According to DFT (LDA), copper(I) gallium oxide (space group Cmc21, orthorhombic) (uniaxial strain ∥ [001]: +0.8%) (remark: doubtful) has an average DOS within approximately ±0.2 eV of the Fermi level of 0.169 states/eV per atom.
According to DFT (r2SCAN), K3FeF6 (space group Fm-3m, cubic) has a highest spin moment of any atom of 4.268 Bohr magnetons.
According to rSCAN, Fe5Co4Ni (space group R-3m, rhombohedral) (remark: doubtful: it includes the strain energy of another functional's geometry) has a ΔE_f of -0.15 eV atom⁻¹.
At the PET-OMAD-S (machine-learned potential) level, a sheet of BiSbTe3 shows a wavenumber of the lowest-lying optical phonon at the Brillouin zone centre (negative if imaginary) of 40.60 cm⁻¹.
According to PBE0@PBE, CsLiNb2O6 (space group R3m) has a calculated band gap of 5.51 eV.
At the DFT (LDA) level, SnGe (space group P63mc) (-2.4% uniaxial strain along [0001]) (remark: without LO-TO splitting) shows an ω_max(Γ) of 244 cm⁻¹.
At the SevenNet-0 (machine-learned potential) level, In4Al2AsSb5 (space group P3m1, trigonal) shows a c44 of 12.88 GPa, a Hill-averaged Poisson ratio of 0.359, an empirically predicted hardness H_V of 1.949 GPa, a polycrystalline longitudinal sound velocity of 3.426 km/s, a S-wave velocity of the polycrystalline material of 1.606 km/s and an elastic Debye temperature θ_D of 167.6 K.
According to DFT (LDA), SnZnO2 (space group P4mm, tetragonal) has a cell volume per atom of 15.7 Å³ per atom.
According to DFT (r2SCAN), PbSrHf2O6 (space group Pmm2, orthorhombic) has a cell volume per atom of 14.2 Å³ per atom.
At the WC level, anatase-type zirconium oxide (space group I41/amd, tetragonal) (uniaxial strain ∥ [001]: -1.5%) shows a cell volume per atom of 14.1 Å³ per atom. Measurements on unstrained ZrO2 (P21/c) find a volume of 11.70 Å³/atom (diffraction).
According to MACE-MPA-0 (machine-learned potential), LaBiScAlO6 (space group P42/m, tetragonal) has a ΔE_f of -2.92 eV atom⁻¹.
According to DFT-PBE, BaSrRu2O6 (space group Amm2, orthorhombic) (+0.75% equibiaxial strain in (100)) has a net spin moment of 0.13 Bohr magnetons per atom.
At the DFT-PBE level, a two-dimensional (2D) nanosheet of Sc2Se2Te (remark: doubtful) shows a conduction band minimum below the vacuum level of 4.91 eV.
According to MACE-MPA-0 (machine-learned potential), ScInGa2N4 (space group Pm) (+1.5% uniaxial strain along [100]) has a cell volume per atom of 13.5 Å³ per atom.
According to SevenNet-0 (machine-learned potential), cubic gallium(III) arsenide (uniaxial strain ∥ [110]: -0.8%) (remark: without LO-TO splitting) has an ω_max(Γ) of 218 cm⁻¹. When unstrained GaAs (F-43m) is measured, the highest zone-centre phonon is 269.1 cm⁻¹ (polycrystal, 295 K, micro-Raman).
According to DFT-PBEsol, VSnTe4 (space group P3m1, trigonal) (remark: doubtful: it includes the strain energy of another functional's geometry) has a ΔE_f of -0.14 eV atom⁻¹.